Compound	Space group	Theory	Remark	Bulk/shear modulus ratio	Longitudinal wave velocity [km s⁻¹]	vt [km s⁻¹]	Average acoustic velocity [km s⁻¹]	Debye temp. [K]	Theoretical minimum κL [W/mK]	experiment
Ba6RhAgAu2	R3	r2SCAN meta-GGA	metallic, and in good metals electrons carry most of the heat	2.20	2.32	1.23	1.38	117	0.22	-
InAlSnF6	Cm	r2SCAN+rVV10	-	2.56	2.98	1.51	1.69	204	0.55	-
rhombohedral Ga1 Si1 Te1	R3̄m	r2SCAN+rVV10	-	1.43	3.82	2.30	2.54	253	0.53	-
tetragonal intermetallic Hf₅Mn₄In	P4/mmm	r2SCAN meta-GGA	metallic, and in good metals electrons carry most of the heat	2.01	4.14	2.27	2.53	288	0.71	-
orthorhombic B1 C1 Ca3 Cl2 N1	Pnma	r2SCAN meta-GGA	-	2.25	6.09	3.22	3.59	404	0.99	-
tetragonal intermetallic BaCu₉Sn₄	I4/mcm	r2SCAN meta-GGA	metallic, and in good metals electrons carry most of the heat	1.78	4.56	2.59	2.88	334	0.83	-
tetragonal intermetallic ZrRuAl₂	P4/mmm	r2SCAN meta-GGA	metallic, and in good metals electrons carry most of the heat	1.62	6.51	3.79	4.20	494	1.2	-
hexagonal intermetallic Y₃Mg₃Cu₂Au	P6̄2m	r2SCAN meta-GGA	metallic, and in good metals electrons carry most of the heat	2.95	4.16	2.01	2.26	241	0.58	-
hexagonal scandium nickel phosphide Sc₂NiP₂	P6₃/mmc	r2SCAN meta-GGA	metallic, and in good metals electrons carry most of the heat	2.00	6.99	3.83	4.27	501	1.3	-
orthorhombic intermetallic Sr₄Au₃Sn	Pmm2	r2SCAN meta-GGA	metallic, and in good metals electrons carry most of the heat	2.39	2.93	1.52	1.70	161	0.34	-
Ag3Sc3TiSe8	R-3m	r2SCAN meta-GGA	-	3.76	3.82	1.69	1.91	200	0.50	-
BiNbO4	C2/c	r2SCAN meta-GGA	-	2.74	5.17	2.56	2.88	362	1.0	-
hexagonal N1 Si3 Ta5	P6₃/mcm	r2SCAN meta-GGA	metallic, and in good metals electrons carry most of the heat	1.80	5.70	3.22	3.58	439	1.1	-
LaNi2Zn4	P42/mnm	r2SCAN meta-GGA	metallic, and in good metals electrons carry most of the heat	3.02	4.38	2.10	2.36	281	0.76	-
rhombohedral tungsten telluride WTe₂	R3m	r2SCAN+rVV10	-	1.37	2.88	1.75	1.93	195	0.41	WTe2 (Pmn21): Debye temperature 134 K (from the heat capacity)
BaAgSbSe3	P21/m	r2SCAN+rVV10	-	2.14	3.18	1.71	1.91	188	0.40	-
C14H23NOSi	P-1	r2SCAN+rVV10	-	1.96	3.53	1.94	2.16	318	1.0	-
tetragonal Br2 Cl4 Rb2 V1	I4/mmm	r2SCAN+U+rVV10	-	2.31	2.88	1.51	1.69	166	0.36	-
monoclinic Ge2 Lu2 O7	C2/m	r2SCAN meta-GGA	-	2.56	5.66	2.87	3.22	402	1.1	-
SrCaMgBi2	Cmc21	r2SCAN+rVV10	-	1.46	3.39	2.03	2.24	209	0.41	-
monoclinic B1 K3 P2	C2/c	r2SCAN+rVV10	-	2.28	4.33	2.28	2.55	249	0.53	-
tetragonal As1 Cu1 O1 Th1	P4/nmm	r2SCAN meta-GGA	metallic, and in good metals electrons carry most of the heat	1.94	4.83	2.67	2.98	348	0.87	-
cubic vanadium aluminum antimonide V₆AlSb	Pm3̄	r2SCAN meta-GGA	metallic, and in good metals electrons carry most of the heat	3.23	6.11	2.86	3.22	395	1.1	-
tetragonal cesium platinum sulfide Cs₄PtS	P4/mmm	r2SCAN meta-GGA	-	2.65	2.18	1.09	1.22	102	0.19	-
triclinic C₂₂H₂₄O₁₆Pr₂	P1̄	r2SCAN+rVV10	-	2.67	3.89	1.94	2.18	300	0.92	-
Fe2IrPt	I4/mmm	r2SCAN meta-GGA	metallic, and in good metals electrons carry most of the heat	2.14	5.00	2.68	3.00	374	1.0	-
Pd4Ga3Ge	R3	r2SCAN meta-GGA	metallic, and in good metals electrons carry most of the heat	2.41	4.72	2.44	2.73	330	0.88	-
trigonal bismuth indium telluride Bi₄InTe₇	P3̄m1	r2SCAN+rVV10	metallic, and in good metals electrons carry most of the heat	1.96	2.66	1.47	1.63	150	0.30	-
MgO	P63mc	r2SCAN meta-GGA	-	2.41	8.32	4.30	4.82	629	1.8	MgO (Fm-3m): longitudinal speed of sound 9.57 km/s; MgO (periclase, Fm-3m): Debye temperature 941 K (single crystal, 298 K, from elastic constants); MgO (rock salt, Fm-3m): transverse speed of sound 6.049 km/s (300 K, Hill average of single-crystal elastic constants, ultrasonic pulse)
BiMnO(AsO4)	P-1	r2SCAN+U	-	1.95	4.07	2.24	2.50	309	0.82	-
monoclinic strontium hafnium telluride SrHfTe₃	C2/m	r2SCAN+rVV10	-	1.58	2.91	1.71	1.89	170	0.32	-
monoclinic intermetallic Ti₂Ir₃Zn₂	C2/m	r2SCAN meta-GGA	metallic, and in good metals electrons carry most of the heat	2.32	4.45	2.33	2.61	316	0.84	-